Computed values

According to GW (G₀W₀@PBE), HfPtSi in F-43m (at 16 GPa) has a calculated electronic band gap of 1.84 eV.
At the GW (G₀W₀@PBE) level, CdMgSSe in P3m1 ((10-10) plane strained biaxially by -0.8%) shows a calculated electronic band gap of 2.34 eV.
In the lab, ZnMgO2 (alloy, P63mc) shows a band gap of 4.5 eV (film). At the PBEsol0 level, ZnMgO2 in P-4m2 ((001) biaxial strain, ε∥ = -3%, ε⊥ = 0) shows a calculated electronic band gap of 4.63 eV.
At the PW91 level, Al2Nb in I4/mmm (under an applied pressure of 3 GPa) shows a calculated electronic band gap of 0.00 eV.
Experiment gives CuCrO2 (R-3m) at ambient pressure a band gap of 3.2 eV. At the vdW-DF-cx level, mcconnellite (CuCrO2) (under an applied pressure of 10 GPa) shows a calculated electronic band gap of 0.68 eV.
In the lab, SnSe (orthorhombic GeS type, Pnma) shows a band gap of 0.9 eV. According to DFT-r2SCAN, SnSe in Cmcm has a calculated electronic band gap of 0.68 eV.
According to HSE06@PBE, Zr3HfO8 in Amm2 (uniaxial [100] strain of +1%) has a calculated electronic band gap of 6.13 eV.
According to DFT-PBEsol, a sheet of In3GaSe3S (+1.5% biaxial strain in its plane) has a calculated electronic band gap of 1.42 eV.
When unstrained AlSb (sphalerite, F-43m) is measured, the band gap is 1.6 eV (298 K). At the HSE06@PBE level, B3 AlSb ((001) plane strained biaxially by -2.4%) shows a calculated electronic band gap of 1.58 eV.
At the DFT (LDA) level, Pd2Au in Cmcm shows a calculated electronic band gap of 0.00 eV.
In experiments on Al3GaO6 (alloy, R-3c), the band gap is 7.88 eV (film, XPS energy-loss onset). According to PBE0, Al3GaO6 in R3 has a calculated electronic band gap of 7.45 eV.
According to HSE06@PBE, Mg4S2SeTe in P3m1 ((0001) biaxial strain, ε∥ = -4.5%, ε⊥ = 0) has a calculated electronic band gap of 1.96 eV.